First-principles data

According to r2SCAN, Sc3AgC in I4/mcm has an enthalpy of formation of -0.47 eV per atom.

At the r2SCAN level, Ca2Cu2Ge3 in Cmcm shows a reflectance (λ = 450 nm) of 48 %, a reflectance (λ = 550 nm) of 44 %, a reflectance (λ = 633 nm) of 39 % and a reflectance (λ = 650 nm) of 38 %.

At the HSE06 level, Ba2V2O7 in P-1 shows a calculated lowest direct bandgap of 5.18 eV and a calculated band gap including spin-orbit coupling of 5.15 eV. As measured, it has a band gap of 3.09 eV (powder, UV-visible absorption edge).

According to HSE06, NpSe4Br6 in P-1 has a calculated lowest direct bandgap of 1.55 eV.

According to r2SCAN+rVV10, InAs in P4_2/mnm has an indium 5s occupation number per atom of 1.1, a centroid of the occupied In 5s PDOS (E_VBM = 0) of -5.76 eV, an indium 5p occupation number per atom of 1.6, an arsenic 4s occupation number per atom of 1.5, a centroid of the occupied As 4s PDOS (E_VBM = 0) of -10.55 eV and an arsenic 4p occupation number per atom of 3.8.

At the r2SCAN level, CoRu in Pmma shows a worst-axis resistivity scaling figure of merit ρ0 × λ of 9.66 ×10⁻¹⁶ Ω m².

According to r2SCAN, CaLaSi in Pnma has an atomic volume of 28.8 Å3/atom.

According to r2SCAN+rVV10, NaTlHg2Cl8 in P-1 has an electron effective mass for density of states calculations of 0.81 mₑ, a conduction-band effective DOS at room temperature of 1.8e+19 per cm³, a ΔE to next CB of 1.67 eV, a hole effective mass of 1.8 mₑ, a hole density-of-states effective mass of 4.4 mₑ and an effective density of states in the valence band at room temperature of 2.3e+20 per cm³.